DFT results

With HSE06, we obtain for In2IBr in Amm2 a theoretical minimum direct band gap of 1.58 eV.
Calculations on cesium lithium sulfate in #216 with r²SCAN yield a D_calc of 3.29 g/cc, a signed distance to the hull of all other phases (positive above) of 11 meV per atom and a cohesive energy (E_coh) of 4.42 eV per atom.
With GGA-PBE, we obtain for Cs2AgP in Cmcm (gap: HSE06, wavelength: 589, thickness: 500) a theoretical E_P at the smallest direct gap of 0.33 eV.
Calculations on SrRu₂O₆ in #162 with GGA-PBE yield a net magnetization of 0.00 μB/atom.
Calculations on ThIrAl₂Si in #107 with r²SCAN yield a shear modulus of elasticity of 66 GPa and a Young's modulus of 168 GPa.
Calculations on ditantalum hydride in #164 with r²SCAN yield a mean atomic volume of 12.9 Å³/atom.
Calculations on Pa2Pt2Sn in Cmmm with r²SCAN yield a largest atomic magnetic moment of 0.50 μB, a saturation magnetization of 0.00 T, an absolute value of the spin polarization at E_F of 0.0 % and an energy change from FM to the most stable non-FM ordering of -13 meV per magnetic atom.
Calculations on B2 LuIr in Pm-3m with GGA-PBE yield a shear modulus of elasticity of 46 GPa and a Young's modulus of 125 GPa.
Calculations on LiWF₅ in #85 with r2SCAN+U yield a net magnetization of 0.00 μB/atom.
Calculations on C₃H₃S₂I in #11 with r2SCAN+D4 yield a ΔE_f of 0.04 eV per atom.
Calculations on fluorite-type barium chloride with r2SCAN+rVV10 yield a mean atomic volume of 32.3 Å³/atom. When it is measured, the volume is 32.95 Å³/atom (diffraction).
With GGA-PBE, we obtain for Li₂SrAs₂ in #139 a D_calc of 4.02 g/cc, a cohesive energy (E_coh) of 3.01 eV per atom and an electronic DOS g(E_F) of 0.13 per eV per atom.